- spinel Cr2CoO4 (Fd-3m, no. 227): PBE0 heat of formation -2.21 eV atom⁻¹ [experiment: formation enthalpy -342.1 kcal/mol (298 K)]
- corundum-type Mg4Ta2O9 (P-3c1): revPBE heat of formation -2.67 eV atom⁻¹
- C40 CrSi2 (P6222, no. 180): revPBE heat of formation -0.33 eV atom⁻¹ [experiment: formation enthalpy -100.4 kJ/mol (C40, 298 K)]
- tiemannite (HgSe): HSEsol heat of formation -0.32 eV atom⁻¹ [experiment: formation enthalpy -59.413 kJ/mol (sphalerite, 298 K)]
- sylvanite AuAgTe4: vdW-DF-cx heat of formation -0.05 eV atom⁻¹
- HoPt3 (Pm-3m): optB88-vdW heat of formation -1.10 eV atom⁻¹
- Fe2TiO4 (Imma): revPBE+D3 (remark: D3 may have made this false) heat of formation -1.78 eV atom⁻¹ [experiment: Fe2TiO4 (ulvöspinel, Fd-3m): formation enthalpy -1493.8 kJ/mol, or -2.2117 eV/atom (298.15 K)]
- MnCu6La4S10 (P-1, no. 2): DFT-LDA heat of formation -1.24 eV atom⁻¹
- TlBiTe2 (R-3m): BLYP heat of formation -0.33 eV atom⁻¹
- Os2Si3 (Pbcn, no. 60): DFT (r2SCAN) heat of formation -0.46 eV atom⁻¹ [experiment: formation enthalpy -49.5 kcal/mol, or -0.429 eV/atom (298 K)]
- scheelite WSrO4 (I41/a, no. 88): hybrid DFT (HSE06) heat of formation -2.69 eV atom⁻¹ [experiment: formation enthalpy -398.3 kcal/mol (298 K)]
- Hg3AsS4Br (P63mc, no. 186): vdW-DF2 heat of formation -0.12 eV atom⁻¹
- ReSi (P213): BEEF-vdW, with its ensemble's spread heat of formation -0.27 eV atom⁻¹ [experiment: formation enthalpy -52.7 kJ/mol (cubic, 298 K, uncertainty 20.9 kJ/mol)]
- Ga4BaSe7 (Pc, no. 7): PBE+D3 heat of formation -0.87 eV atom⁻¹
- AlCe3 (P63/mmc, no. 194): r2SCAN+rVV10 heat of formation -0.18 eV atom⁻¹ [experiment: formation enthalpy -108 kJ/mol (powder, 300 K, direct isoperibol calorimetry)]
- InZrPd2 (Fm-3m, no. 225): vdW-DF2 heat of formation -0.59 eV atom⁻¹